Computed values

tetragonal TiMoCu (P4/nmm, #129)
functional: HSE06
calculated band gap: 0.00 eV

orthorhombic BaSrMg6Ag4 (Pmmm, #47), periodic 1/1 multilayer
functional: PET-OMat-S (machine-learned potential)
formation energy: -0.22 eV per atom

Cu3Au-type Ni3Mn
functional: r²SCAN
net magnetization: 1.37 μ_B/atom
experiment: saturation moment per atom = 1.1 μB (Cu3Au type, 0 K, ordered state)

Mo2CoPt (I4/mmm)
functional: PET-OMat-S (machine-learned potential)
second-order elastic constant C44: 152.2 GPa
highest phonon frequency at q = 0 for the cell used in the calculation: 227.8 1/cm
νH: 0.304

KRbBr2F2 (Cmmm), 1 + 1 superlattice
functional: HSE06
calculated band gap: 3.52 eV

CoNi3Se2S2 (Cmm2), 1 + 1 superlattice
functional: r²SCAN+rVV10
formation energy: -0.38 eV per atom

AgNiIn2 (P-6m2)
functional: RPA@r²SCAN
formation energy: 0.04 eV per atom

orthorhombic YSeS (Pmmn, #59), periodic 2/2 multilayer
functional: HSE06
median energy of optical transitions: 6.274 eV

tetragonal BaAg2As2 (I4/mmm, #139)
functional: SCAN
N(E) within ~0.4 eV of EF: 0.335 states/eV per atom

orthorhombic AgAuCu4 (Amm2, #38), periodic 1/1 multilayer
functional: HSE06
calculated band gap: 0.00 eV

CaMgSbI, sheet, two layers, turned 180°, I over I
functional: HSEsol
calculated direct gap Eg,dir: 2.741 eV

tetragonal TaSi2 (I4/mmm, #139)
functional: rMS-RPBEl
average volume per atom: 14.5 Å³/atom
experiment: TaSi2 (P6422): volume = 14.47 Å³/atom (diffraction)

Sn2Cd2SeSTe2 (Pm)
functional: r²SCAN+rVV10
N(E) within ~0.4 eV of EF: 0.165 states/eV per atom

hexagonal Ti4AlGaO2 (P-6m2, #187), periodic 1/1 multilayer
functional: r²SCAN+D3(BJ)
formation energy: -1.64 eV per atom

trigonal SnPbTe2 (P-3m1, #164), periodic 3/3 multilayer
functional: HSE06
calculated band gap: 0.00 eV

orthorhombic ordered Sn0.5Ge0.5Se2 (P2221, #17), periodic 4/4 multilayer
functional: r²SCAN+D3(BJ)
median energy of optical transitions: 4.960 eV

orthorhombic Nb2NiPt (Pmm2, #25), periodic 1/1 multilayer
functional: revTPSS
N(E) within ~0.4 eV of EF: 0.945 states/eV per atom

PbFCl-type LaSeF (P4/nmm)
functional: PBEsol
harmonic mean of the directional hole effective masses: 0.455 m₀

tetragonal Sc4Hf2TlIn (P4/mmm, #123), periodic 1/1 multilayer
functional: LDA
remark: doubtful: it includes the strain energy of another functional's geometry
formation energy: -0.21 eV per atom

orthorhombic LaPdAlGa (Amm2, #38), periodic 1/1 multilayer
functional: PET-MAD-S 1.6 (machine-learned potential)
average volume per atom: 21.5 Å³/atom

monoclinic HfLi2AgAuHg (Pc, #7), periodic 2/2 multilayer
functional: PBEsol
average volume per atom: 17.4 Å³/atom

tetragonal CrNi4 (I4/m, #87)
functional: MEAM (force field)
average volume per atom: 11.1 Å³/atom

monoclinic Cu2C2N2SeS (Pm, #6), periodic 1/1 multilayer
functional: HSE06
formation energy: 0.16 eV per atom

Li2LaYCu4P4 (P-3m1), 2 + 2 superlattice
functional: HSE06
calculated band gap: 0.00 eV

tetragonal ordered Hf0.5Ti0.5Pd3 (P4/mmm, #123), periodic 2/2 multilayer
functional: PBEsol
formation energy: -0.78 eV per atom

monoclinic Ag4Si2TeSSe4 (Cm, #8), periodic 1/1 multilayer
functional: r²SCAN
remark: doubtful
harmonic mean of the directional hole effective masses: 0.883 m₀

Mo3W3Ge2 (R32), 1 + 1 superlattice
functional: r²SCAN
N(E) within ~0.4 eV of EF: 0.457 states/eV per atom

tetragonal V2Ru4ZnSi (P4/nmm, #129), periodic 2/2 multilayer
functional: r²SCAN
reflectivity at 589 nm: 64.21 %
optical constant n at 589 nm: 6.333
imaginary refractive index (589 nm): 4.123
optical constant n at 193 nm: 1.256
imaginary refractive index (193 nm): 2.446

cubic V6GaIr (F4132, #210), periodic 2/2 multilayer
functional: PBEsol+DMFT
maximum long-time d-shell magnetic moment in the paramagnetic phase: 0.200 Bohr magnetons
maximum short-time (τ = 0) d-shell moment: 1.876 Bohr magnetons
mass enhancement m*/m: 1.270

trigonal CsAlAsH (P3m1, #156)
functional: AFQMC
E_coh: 2.979 eV per atom

cubic Ti6SnPb (Pm-3, #200), periodic 1/1 multilayer
functional: r²SCAN
N(E) within ~0.4 eV of EF: 1.422 states/eV per atom

monoclinic TaNbNi3 (P21/m, #11), periodic 2/2 multilayer
functional: MGGAC
N(E) within ~0.4 eV of EF: 0.545 states/eV per atom